Calculated properties

GeSi5 [Imm2], at 4 GPa; Tersoff (force field); volume: 20 Å³ per atom
Hf3NbN4 [P-1], C2/m order with 42% unlike pairs; PET-MAD-S 1.6 (machine-learned potential); volume: 11 Å³ per atom
NiPt [P2], +1.6% uniaxial strain along [001]; DFT-PBE; volume: 14 Å³ per atom
InGa3Al2N6 [Cm], -2% biaxial strain in the (001) plane; PET-OMat-S+D3(BJ) (machine-learned potential); volume: 11 Å³ per atom
wurtzite aluminum monophosphide; GFN1-xTB (tight binding); volume: 22 Å³ per atom
TaNb3N4 [Pmm2], -3% biaxial strain in the (001) plane; DFT-PBE; volume: 10 Å³ per atom
WMoS4 [P-6m2], +1.5% biaxial strain in the (0001) plane; GFN1-xTB (tight binding) (remark: doubtful: it relaxed to a cell whose proportions differ from the given one's by over 8%); volume: 18 Å³ per atom
Fe2PtNi5 [P4/mmm], +1% uniaxial strain along [001]; EAM (force field); volume: 11 Å³ per atom
HfZrGa [Ima2]; DFT (LDA); volume: 19 Å³ per atom
GaInN2 [P3m1]; DFT-PBEsol; volume: 13 Å³ per atom
CsNbWO6 [Imma], +3% biaxial strain in the (100) plane; PET-OMat-S (machine-learned potential); volume: 17 Å³ per atom
aluminum orthoarsenate [I-4], +0.8% biaxial strain in the (001) plane; MACE-MPA-0+D3(BJ) (machine-learned potential); volume: 17 Å³ per atom; vs experiment: unstrained AlAsO4 (P3121): volume = 13.61 Å³/atom (173 K, diffraction)
barium yttrium niobate [Fm-3m], +1% biaxial strain in the (111) plane; DFT (r2SCAN); volume: 15 Å³ per atom; vs experiment: unstrained Ba2YNbO6 (Fm-3m): volume = 14.99 Å³/atom (diffraction)
silver gallium ditelluride [Ama2]; PBE+D3; volume: 31 Å³ per atom; vs experiment: AgGaTe2 (I-42d): volume = 29.51 Å³/atom (diffraction)
Li2NiIn [F-43m]; DFT (r2SCAN); volume: 15 Å³ per atom
BST 50/50 [Fm-3m], -4.5% uniaxial strain along [111]; rigid-ion Morse (force field); volume: 12 Å³ per atom
Ta3Si5 [Pmmm]; PET-OMAD-S (machine-learned potential); volume: 15 Å³ per atom
grattarolaite (Fe3PO7) [R3m], -1.5% biaxial strain in the (0001) plane; DFT-PBEsol (remark: not the ground state); volume: 12 Å³ per atom; vs experiment: unstrained Fe3PO7 (R3m): volume = 11.54 Å³/atom (diffraction)
rock-salt YSb [Fm-3m]; DFT (r2SCAN); volume: 30 Å³ per atom; vs experiment: volume = 29.28 Å³/atom (diffraction)
Ba2PtAuAs2 [P-6m2], +1.5% biaxial strain in the (11-20) plane; DFT-PBE; volume: 28 Å³ per atom
Hf2NbVN4 [C2/m], -0.8% uniaxial strain along [010]; DFT-PBEsol; volume: 10 Å³ per atom
CdHg4S5 [I-4m2]; DFT (LDA); volume: 25 Å³ per atom
PdNi3Si4 [Pm], +1% biaxial strain in the (100) plane; GFN1-xTB (tight binding) (remark: doubtful: it relaxed to a cell whose proportions differ from the given one's by over 8%); volume: 15 Å³ per atom
AlVGe2 [R3m], at 10 GPa; DFT (LDA); volume: 16 Å³ per atom